Simulation summary

- triclinic thallium antimony sulfide: r²SCAN0 optical dielectric constant 7.17; vs experiment: electronic permittivity = 10.732 (300 K, refractive index dispersion)
- α-SnSe [Pnma]: LDA optical dielectric constant 26.0; vs experiment: electronic permittivity = 16 (single crystal, along c, 295 K, far-infrared reflectance)
- X2-yttrium orthosilicate: PBE optical dielectric constant 3.48; vs experiment: electronic permittivity = 3.16 (greatest principal value, infrared generalized ellipsometry)
- Ba2ZnSi2O7 [C2/c]: revPBE+D3 optical dielectric constant 3.15
- BeAl2O4 [Pnma]: revPBE optical dielectric constant 3.18
- Ca2AlTaO6 [P21/c, no. 14]: r²SCANh optical dielectric constant 3.84
- baryte (barium sulfate): revPBE optical dielectric constant 2.73
- LiFePO4 [Pnma], on the r2SCAN+U structure: PBEsol (remark: on the structure from r²SCAN+U) optical dielectric constant 4.27
- Ba2TbNbO6 [I4/m, no. 87]: r²SCANh optical dielectric constant 4.27
- cadmium germanium phosphide chalcopyrite, r2SCAN-optimized structure: HSE06 (remark: on the structure from r²SCAN) optical dielectric constant 9.86; vs experiment: electronic permittivity = 9.85 (chalcopyrite)
- wurtzite cadmium selenide: PBE0 optical dielectric constant 5.92; vs experiment: electronic permittivity = 6.4
- Ca2Ta2O7 [C2]: PBE+D3 optical dielectric constant 4.66
- zinc-blende indium phosphide, cell and ions relaxed in r2SCAN+rVV10: HSE06 (remark: on the structure from r²SCAN+rVV10) optical dielectric constant 9.07; vs experiment: electronic permittivity = 9.61 (300 K)
- strontium gallate (SrGa2O4) [P21/c, no. 14]: r²SCAN0 optical dielectric constant 2.91
- spinel ZnGa2O4 [Fd-3m]: r²SCAN0 optical dielectric constant 3.47; vs experiment: electronic permittivity = 3.78 (single crystal, infrared ellipsometry)
- lithium triniobate (LiNb3O8) [P21/c, no. 14]: HSEsol optical dielectric constant 4.83
- (NH4)6Sb4(SO4)3F12 [P3]: B3LYP (remark: it relaxed far from the starting structure) optical dielectric constant 2.32
- Bi2Mo3O12 [P21/c]: revPBE optical dielectric constant 3.37
- spinel MnFe2O4 [Fd-3m], on the r2SCAN+U structure: HSE06 (remark: on the structure from r²SCAN+U) optical dielectric constant 5.33
- zinc-blende ZnSe [F-43m], on the r2SCAN structure: r²SCAN with independent particles and G0W0's gap optical dielectric constant 5.80; vs experiment: electronic permittivity = 6
- DyFeO3 orthoferrite: PBEsol optical dielectric constant 15.3
- rock-salt sodium fluoride [Fm-3m, no. 225]: PBE0 optical dielectric constant 1.77; vs experiment: electronic permittivity = 1.758 (at 589 nm, at sodium D line, not extrapolated to infinite wavelength)
- Ca2ZnSi2O7 [P-421m, no. 113]: PBE+D3 optical dielectric constant 3.06
- double perovskite Sr2InNbO6 [P21/c, no. 14]: r²SCAN+D3 optical dielectric constant 4.32